Computed values

r2SCAN gives the rubidium tungsten rhenium oxide Rb$_4$WRe$_2$O$_{12}$ [C2] a mean atomic volume of 20.9 Å³ per atom.

HSE06 predicts that Na2AuSb [Cmcm] has a mean atomic volume of 26.1 Å³ per atom. Experiment gives it a volume of 25.62 Å³/atom (diffraction).

HSE06 predicts that Na$_2$Sr(CO$_3$)$_2$ [R$\bar{3}$] has a calculated E$_g$ of 6.13 eV.

HSE06 gives orthorhombic antiperovskite Ca$_3$AsN a calculated direct band gap of 1.70 eV.

LDA predicts that the indium gallium nitride InGaN$_2$ [Pna2$_1$] has a density of 6.85 g/cm³.

r2SCAN+D4 predicts that Hg$_3$TaOF$_5$ [P1] has an E$_{form}$ of -2.30 eV atom⁻¹.

HSE06 gives RbGeI$_3$ [Pna2$_1$] a calculated E$_g$ of 1.96 eV.

HSE06 predicts that Hg$_3$Nb$_2$O$_2$F$_8$ [P1] has a calculated direct band gap of 2.50 eV.

r2SCAN+rVV10 predicts that CsIBr [I4/mmm] has a density of 4.00 g/cm³, a signed distance to the hull of all other phases (positive above) of 30 meV/atom and a cohesive energy of 2.60 eV atom⁻¹.

HSE06 predicts that AgTaS3 [Cmcm] has a calculated direct band gap of 0.81 eV.

HSE06 predicts that the calcium bismuth vanadium oxide Ca$_2$BiVO$_6$ [Cmc2$_1$] has a calculated E$_g$ of 4.21 eV.

r2SCAN, from the Fermi surface predicts that FeIr3 [Pm-3m] has a ⟨ω$_p$⟩ of 5.01 eV.

HSE06 gives Cs2SnCl4 [I4/mmm] a calculated E$_g$ of 1.97 eV.

r2SCAN predicts that hexagonal Pd2Ge [P-62m] has a ρ$_{ph}$(300 K) along the best-conducting direction (r2SCAN) of 14.08 micro-ohm cm, a resistivity anisotropy ρ$_{max}$/ρ$_{min}$ (r2SCAN) of 1.3, a ρ$_{ph}$(77 K) from Ziman's formula with r2SCAN of 3.46 micro-ohm cm, a r2SCAN phonon-limited TCR at 300 K of 0.35 % per K, a Drude scattering time τ at 300 K of 12.3 fs and an unscreened plasma frequency ω$_p$ from the r²SCAN functional of 4.89 eV.

r2SCAN predicts that ZrIn3SiTe [P4/nmm] has a magnetic moment per atom of 0.00 Bohr magnetons per atom.

r2SCAN predicts that the sodium zinc scandium sulfide NaZn$_3$ScS$_5$ [P$\bar{3}$m1] (temperature: 300) has a lattice contribution to the thermal conductivity at 300 K (directional average, single isotope per element, r2SCAN + BTE) of 6.46 W/mK, an average frequency-normalised phonon broadening at 300 K at the r2SCAN level of 1.6 %, a proportion of κ$_L$ due to wave-like phonon tunnelling at 300 K (Boltzmann equation, r2SCAN) of 3 %, a four-phonon (4ph) share of scattering among the phonons responsible for heat transport at 300 K from the Peierls–Boltzmann equation in r2SCAN of 10 % and a κ-weighted median phonon MFP (r2SCAN, BTE, 300 K) of 31.4 nm.

r2SCAN predicts that NaH$_2$S(SeH) [Cc] has a clamped-ion dielectric permittivity ε(∞) of 3.02, a min. optical phonon freq. (Γ point) of 45 cm^-1 and a highest Γ-point phonon frequency including LO–TO splitting of 2557 cm^-1.

r2SCAN+rVV10 predicts that the tungsten rhenium telluride WReTe$_2$ [P$\bar{4}$m2] (remark: the magnetic order is undecided) has a maximum local moment m$_{max}$ of 0.34 μB, a net magnetization of 0.05 T, a Fermi-level spin polarization magnitude of 4 % and an energy by which FM order is favored over the best competing order of 2 meV per magnetic atom.

r2SCAN+rVV10 gives Sc₂ZrReC₄ [Immm] a mean atomic volume of 11.8 Å³ per atom.

r2SCAN predicts that CaZn(SeCN)$_4$ [I$\bar{4}$] has an E$_{form}$ of -0.11 eV atom⁻¹.

a learned potential, at 300 K with vibrations, on a structure that the potential relaxed and DFT didn't gives the Pr-Mg-Cu-Ag compound Pr$_2$MgCu$_2$Ag$_4$ [C2/m] a finite-temperature volume V at 300 K (MLIP, vibrations included) of 19.65 Å³ per atom.

r2SCAN predicts that Ta₂WCN₂ [Amm2] has a mean atomic volume of 11.3 Å³ per atom.

r2SCAN gives the lanthanum vanadium chromium boride LaVCrB$_6$ [Imm2] a maximum local moment m$_{max}$ of 1.22 μB, a net magnetization of 0.00 T, a Fermi-level spin polarization magnitude of 0.0 % and an energy by which FM order is favored over the best competing order of -20 meV per magnetic atom.

r2SCAN predicts that Zr2Be3Si [P-6m2] has a magnetic moment per atom of 0.00 Bohr magnetons per atom.